First-principles data

Q: What does HISS+SOC give for the (001) surface plane of CdHfF<sub>6</sub> [Fm-3m] (slab thickness = 8.4 Å)?
A: The calculated smallest direct gap is 8.689 eV.

Q: What does sX-LDA give for the (100) surface of In3Al2P3As2 [Imm2] (4.1 Å film)?
A: The calculated smallest direct gap is 1.903 eV.

Q: What does HSE03 give for a two-dimensional crystal of MoReS<sub>4</sub> [Cm] (number of layers: 1)?
A: The calculated smallest direct gap is 1.098 eV.

Task: estimate the DFT (r2SCAN) result for the (11-20) surface plane of YScAu<sub>2</sub>Ge<sub>2</sub> [P3m1] (slab thickness = 8.7 Å) (remark: doubtful: the gap is so narrow that the bands may be crossed or inverted).
Answer: calculated smallest direct gap 0.187 eV

Task: estimate the HISS+SOC result for the (11-20) surface plane of In<sub>3</sub>AlAs<sub>2</sub>Sb<sub>2</sub> [P3m1] (slab thickness = 6.6 Å).
Answer: calculated smallest direct gap 1.431 eV

Q: What does rVV10 give for a two-dimensional crystal of SnI<sub>2</sub>O<sub>6</sub>F<sub>2</sub> [P2<sub>1</sub>] (2-layer)?
A: The calculated smallest direct gap is 2.908 eV.
In experiments on bulk SnI2O6F2 (P21), the band gap is 4.08 eV.

Q: What does hybrid DFT (HSE06) give for the (100) surface of NaAg2Cl3 [I4/mmm] (3.9 Å film)?
A: The calculated smallest direct gap is 3.711 eV.

Task: estimate the DFT (r2SCAN) result for the (010) surface plane of CdGePAs [Cc] (slab thickness = 8.2 Å).
Answer: calculated smallest direct gap 1.016 eV

Task: estimate the hybrid DFT (HSE06) result for the (100) face of orthorhombic BeHgZn3Te5 [Imm2, no. 44] (4.3 Å slab).
Answer: calculated smallest direct gap 2.511 eV

Q: What does WC give for a (110) film of MgSbSe2Br (about 11 Å thick (on the ordered crystal's own axes), with I for the outermost Br)?
A: The calculated smallest direct gap is 1.642 eV.

Task: estimate the DFT-PBEsol result for the (11-20) surface of ZnGaAsS [R3m] (13.7 Å film).
Answer: calculated smallest direct gap 1.440 eV

Q: What does DFT (r2SCAN) give for the (11-20) surface plane of LiLuSTe [P3m1] (slab thickness = 10.2 Å)?
A: The calculated smallest direct gap is 2.334 eV.

Task: estimate the DFT (r2SCAN) result for the (001) surface plane of MgCd<sub>2</sub>SSe<sub>2</sub> [Immm] (slab thickness = 11.7 Å).
Answer: calculated smallest direct gap 0.582 eV

Q: What does HSE12s give for the (11-20) surface of HgZn3STe3 [P3m1] (6.4 Å film)?
A: The calculated smallest direct gap is 2.482 eV.

Task: estimate the HISS result for α-TeO2 [P41212].
Answer: calculated smallest direct gap 4.723 eV
As measured, TeO2 (P41212) has a smallest direct gap of 3.79 eV (alpha-TeO2 (paratellurite), powder, diffuse reflectance spectroscopy).

Q: What does hybrid DFT (HSE06) give for the (010) surface plane of double perovskite MgLa<sub>2</sub>PtO<sub>6</sub> (slab thickness = 5.6 Å)?
A: The calculated smallest direct gap is 1.965 eV.

Task: estimate the BEEF-vdW result for the (100) surface of InGa3Al2P6 [C2] (17.6 Å film).
Answer: calculated smallest direct gap 1.312 eV

Q: What does hybrid DFT (HSE06) give for the (010) surface plane of LiSrAs [Pnma] (slab thickness = 4.5 Å)?
A: The calculated smallest direct gap is 1.041 eV.

Task: estimate the hybrid DFT (HSE06) result for double perovskite lanthanum zinc titanate.
Answer: calculated smallest direct gap 4.747 eV
Experimentally, it has a band gap of 3.9 eV (powder, diffuse reflectance).

Task: estimate the DFT (r2SCAN) result for the (11-20) surface plane of Na<sub>4</sub>CdAs<sub>2</sub> [R-3m] (slab thickness = 7.7 Å).
Answer: calculated smallest direct gap 0.552 eV

Task: estimate the GW (G0W0 from r2SCAN) result for the (010) surface plane of NaHgSe [C2/m] (slab thickness = 8.0 Å).
Answer: calculated smallest direct gap 3.725 eV

Q: What does HISS give for the (010) surface of BaN6 [P21/m] (4.3 Å film)?
A: The calculated smallest direct gap is 5.274 eV.

Q: What does DFT-PBEsol give for the (010) surface plane of NiSiSe [Pca2<sub>1</sub>] (slab thickness = 11.4 Å)?
A: The calculated smallest direct gap is 0.449 eV.

Q: What does DFT-PBEsol give for the (10-10) surface plane of wurtzite boron phosphide [P6<sub>3</sub>mc] (slab thickness = 8.3 Å)?
A: The calculated smallest direct gap is 1.642 eV.
Measurements on BP (F-43m) find a smallest direct gap of 4.25 eV (film, photo- and electroreflectance).

Task: estimate the HSE06+D3 result for a sheet of WMoSe2Te2 [C2/m] (2 layers).
Answer: calculated smallest direct gap 1.775 eV

Q: What does hybrid DFT (HSE06) give for the (11-20) surface plane of InAl<sub>2</sub>PSb<sub>2</sub> [P3m1] (slab thickness = 10.7 Å)?
A: The calculated smallest direct gap is 1.442 eV.

Task: estimate the mBEEF result for the (11-20) surface of Ga3AlAs3Sb [R3m] (10.2 Å film).
Answer: calculated smallest direct gap 1.158 eV

Q: What does hybrid DFT (HSE06) give for a two-dimensional crystal of CaSn<sub>2</sub>Br<sub>6</sub> [C2/m] (2-layer)?
A: The calculated smallest direct gap is 3.366 eV.

Task: estimate the hybrid DFT (HSE06) result for InHBr [C2/m].
Answer: calculated smallest direct gap 2.649 eV

Task: estimate the DFT-PBEsol result for CdZn<sub>4</sub>S<sub>2</sub>Se<sub>3</sub> [Imm2].
Answer: calculated smallest direct gap 1.153 eV

Q: What does DFT-PBEsol give for the (010) surface plane of PbSnSTe [P2<sub>1</sub>/m] (slab thickness = 10.8 Å)?
A: The calculated smallest direct gap is 0.565 eV.

Q: What does HSE03 give for the (11-20) surface plane of GaAlAsSb [R3m] (slab thickness = 6.3 Å)?
A: The calculated smallest direct gap is 0.656 eV.